| Formula | Symmetry | Case | Functional | Remark | Result | measured |
|---|---|---|---|---|---|---|
| PdNiGeSi | Pmc21 | (010) surface, 17.8 Å film | r2SCAN | - | mean density of states in a window of roughly ±0.2 eV centred on E_F 0.391 states/eV per atom | - |
| L1₁-ordered PtCu | - | - | r2SCAN | - | mean density of states in a window of roughly ±0.2 eV centred on E_F 0.394 states/eV per atom; average electron speed at the Fermi level 7.916 10⁵ m/s | - |
| 2H-tantalum(IV) sulfide | P6_3/mmc, #194 | 2D form, 1 monolayer | LDA | - | mean density of states in a window of roughly ±0.2 eV centred on E_F 0.754 states/eV per atom | - |
| MgAl5 | - | (010) film, about 7 Å thick ({110} on the underlying cubic axes), with In for the outermost Al | PBE+D4 | - | mean density of states in a window of roughly ±0.2 eV centred on E_F 0.441 states/eV per atom | - |
| thorium hexaboride | Pm-3m, #221 | (311) slab, film 6.2 angstroms in thickness | PBEsol | - | mean density of states in a window of roughly ±0.2 eV centred on E_F 0.314 states/eV per atom | - |
| LaRhGe3 | I4mm | - | PBE | - | mean density of states in a window of roughly ±0.2 eV centred on E_F 0.343 states/eV per atom | - |
| AgCu2Sn | Pmn2_1, #31 | (100) slab, film 6.7 angstroms in thickness | PBE | - | mean density of states in a window of roughly ±0.2 eV centred on E_F 0.381 states/eV per atom | - |
| Sn2GeSi | R3m, #160 | - | AM05 | - | mean density of states in a window of roughly ±0.2 eV centred on E_F 0.168 states/eV per atom | - |
| PtCu3 | Pm-3m | (111) surface, 4.3 Å film | r2SCAN | doubtful | mean density of states in a window of roughly ±0.2 eV centred on E_F 0.426 states/eV per atom | - |
| Pt2GeSi | P21/m | (010) surface, 7.4 Å film | LDA | - | mean density of states in a window of roughly ±0.2 eV centred on E_F 0.388 states/eV per atom | - |
| VS2 | P-3m1 | sheet, 2 layers | LDA | - | mean density of states in a window of roughly ±0.2 eV centred on E_F 0.692 states/eV per atom | - |
| PdNiSi2 | Pmn2_1, #31 | (010) slab, film 16.1 angstroms in thickness | r2SCAN | - | mean density of states in a window of roughly ±0.2 eV centred on E_F 0.385 states/eV per atom | - |
| PtNiGe2 | Pmn2_1, #31 | (100) slab, film 5.4 angstroms in thickness | WC | - | mean density of states in a window of roughly ±0.2 eV centred on E_F 0.541 states/eV per atom | - |
| Ti2CN | R-3m | (11-20) surface, 9.0 Å film | r2SCAN | - | mean density of states in a window of roughly ±0.2 eV centred on E_F 0.456 states/eV per atom | - |
| ThCr2Si2-type YIr2Si2 | - | (100) slab, film 10.0 angstroms in thickness | r2SCAN | - | mean density of states in a window of roughly ±0.2 eV centred on E_F 0.462 states/eV per atom | - |
| cadmium(II) oxide | - | (110)-cut slab, ~8 Å thick | PBE | doubtful | mean density of states in a window of roughly ±0.2 eV centred on E_F 0.158 states/eV per atom | - |
| manganese monoxide | - | (001)-cut slab, ~11 Å thick, outermost Mn replaced by Mg | PW91 | - | mean density of states in a window of roughly ±0.2 eV centred on E_F 0.259 states/eV per atom; electron spin polarization in an energy window around E_F 34.60 %; maximum site-projected spin moment 4.424 μB | - |
| copper | - | (0001)-cut slab, ~14 Å thick, outermost Cu replaced by Ag | optB88-vdW | - | mean density of states in a window of roughly ±0.2 eV centred on E_F 0.283 states/eV per atom | - |
| HoBi | Fm-3m | - | WC | - | mean density of states in a window of roughly ±0.2 eV centred on E_F 8.930 states/eV per atom; average electron speed at the Fermi level 0.336 10⁵ m/s; electron spin polarization in an energy window around E_F -96.00 %; maximum site-projected spin moment 3.626 μB | ordered moment = 10.3 μB (for Ho, give or take 0.6, at a low temperature, by neutron diffraction, on a single crystal) |
| FeSe | P4/nmm | sheet, 2 layers | LDA | doubtful | mean density of states in a window of roughly ±0.2 eV centred on E_F 0.742 states/eV per atom | - |
| lanthanum monoselenide | - | (110)-cut slab, ~8 Å thick, outermost La replaced by Y | r2SCAN+SOC | - | mean density of states in a window of roughly ±0.2 eV centred on E_F 0.538 states/eV per atom | - |
| MnP-type NiSi | Pnma | (001) surface, 11.0 Å film | r2SCAN | - | mean density of states in a window of roughly ±0.2 eV centred on E_F 0.350 states/eV per atom | - |
| Hf2TiCN2 | I4/mmm | (001) surface, 6.9 Å film | r2SCAN+SOC | - | mean density of states in a window of roughly ±0.2 eV centred on E_F 0.291 states/eV per atom | - |
| D022 TiAl3 | I4/mmm | - | LDA | - | mean density of states in a window of roughly ±0.2 eV centred on E_F 0.444 states/eV per atom; average electron speed at the Fermi level 4.571 10⁵ m/s | - |